Simulation summary

formula, symmetry, system, functional, remark, result, observed
rutile WO2, -, -, GGA-PBEsol, -, volume per atom 11 Å³/atom, WO2 (P21/c): volume = 11.09 Å³/atom (diffraction)
TiAg3, Pm-3m, -, LDA, -, volume per atom 16 Å³/atom, -
zincblende InN, -, "ε = +2% along [111], all other strain components zero", GFN1-xTB (tight binding), -, "total energy per atom referenced to zero strain 2.512 meV atom⁻¹; σ (uniaxial, tension positive) 2.406 GPa", -
LuCuSn, P63mc, "(10-10) biaxial strain, ε = -0.8%", SCAN, -, N(E) within ~0.2 eV of EF 0.138 states/eV per atom, -
PtSe2, -, "sheet, +4.8% biaxial strain in its plane", r²SCAN, -, electron affinity (EA) 4.7 eV, -
WMoTe4, -, "two-dimensional crystal, +0.8% in-plane biaxial strain", r²SCAN, -, total energy per atom referenced to zero strain 1.587 meV atom⁻¹; mean in-plane 2D stress (positive = tensile) 0.855 N/m, -
Ga2AlAs3, Imm2, -, GGA-PBEsol, -, volume per atom 23 Å³/atom, -
Cr4OSe3Cl4, Pmm2, -, rev-vdW-DF2, -, net magnetic moment μ 1.0 Bohr magnetons per atom, -
MgSiN2, P3m1, -, MACE-MPA-0 (machine-learned potential), -, softest optical mode frequency at q = 0 (negative if unstable) 174.6 cm⁻¹, -
ZrHfO4, P-4m2, -2% biaxial strain in the (001) plane, GGA-PBEsol, -, calculated band gap 4.3 eV, -
Ti4Si3Ge, C2/m, -, GGA-PBEsol, doubtful: it includes the strain energy of another functional's geometry, relative energy E_rel (reference: Fmmm ordering) -4.165 meV atom⁻¹, -
CdZnAl4O8, F-43m, -, GGA-PBEsol, doubtful: it includes the strain energy of another functional's geometry, heat of formation -2.6 eV atom⁻¹, -
FePt3, P4/mmm, at p = 4.5 GPa, SevenNet-0 (machine-learned potential), -, volume per atom 14 Å³/atom, FePt3 (Pm-3m) at ambient pressure: volume = 14.42 Å³/atom (diffraction)
Pb3Cd2S4Se, R3m, -, MACE-MPA-0 (machine-learned potential), -, softest optical mode frequency at q = 0 (negative if unstable) 27.08 cm⁻¹, -
HfTe2, P-3m1, -3% uniaxial deformation along [1-100], optB88-vdW, -, softest optical mode frequency at q = 0 (negative if unstable) 77.03 cm⁻¹, -
AlB7N8, Fmm2, -, HSE06@PBE, -, calculated band gap 5.1 eV, -
Fe3AlB, Pm-3m, -, PET-OMat-S (machine-learned potential), -, bulk modulus B 168 GPa, -
Cs2SnI6 double perovskite, -, -, HSEsol, -, calculated smallest direct gap 0.629 eV, -
HgGe2SnTe5, P3m1, -, optB88-vdW, -, volume per atom 31 Å³/atom, -
Pt2GeSi, P21, -, GGA-PBE, doubtful: it includes the strain energy of another functional's geometry, heat of formation -0.4 eV atom⁻¹, -
Zr6Al2CO, C2/m, "(001) biaxial strain, ε = +2.4%", LDA, -, volume per atom 17 Å³/atom, -
TaSi4C5, P3m1, "+1.5% (0001) biaxial strain, out-of-plane dimension fixed", r2SCAN+rVV10, -, N(E) within ~0.2 eV of EF 0.238 states/eV per atom, -
MgZn2O3, P3m1, at p = 12 GPa, GGA-PBEsol, without LO-TO splitting, top zone-centre optical mode 640 cm⁻¹, -
AgSn, Pm-3m, -, MACE-MPA-0 (machine-learned potential), -, volume per atom 23 Å³/atom, -
CdIn2SnO6, P-3m1, -, MACE-MPA-0+D3(BJ) (machine-learned potential), -, softest optical mode frequency at q = 0 (negative if unstable) 44.94 cm⁻¹, -
Ni3S4, Fd-3m, +1.5% uniaxial deformation along [111], r²SCAN, -, "N(E) within ~0.4 eV of EF 0.585 states/eV per atom; total energy per atom referenced to zero strain 1.423 meV atom⁻¹; σ (uniaxial, tension positive) 2.088 GPa", -
14H-SiC, P3m1, -, GGA-PBE, -, calculated smallest direct gap 2.924 eV, "SiC (cubic, F-43m): smallest direct gap = 6.0 eV (300 K)"
Zn2SSe, P-4m2, -, WC, -, calculated band gap 1.5 eV, -
Pb2BiTaO6, Pmm2, -, rev-vdW-DF2, -, lattice constant a 3.941 Å; cell parameter along the b axis 7.975 Å; c-axis lattice parameter 5.396 Å; ρ 8.814 g/cc; nearest-neighbor distance averaged over all atoms 2.095 Å, -
Ga2Sb2SeS2Te3, -, two-dimensional crystal, HSEsol, doubtful: this k-mesh is coarse for a metal, electron work function 5.4 eV, -
Na3AsSe3, P213, "(001) biaxial strain, ε = +2.4%", HSE03, -, calculated smallest direct gap 2.664 eV, -
ZrS2, -, "two-dimensional crystal, +1.5% in-plane biaxial strain", r²SCAN, -, total energy per atom referenced to zero strain 5.040 meV atom⁻¹; mean in-plane 2D stress (positive = tensile) 1.381 N/m, -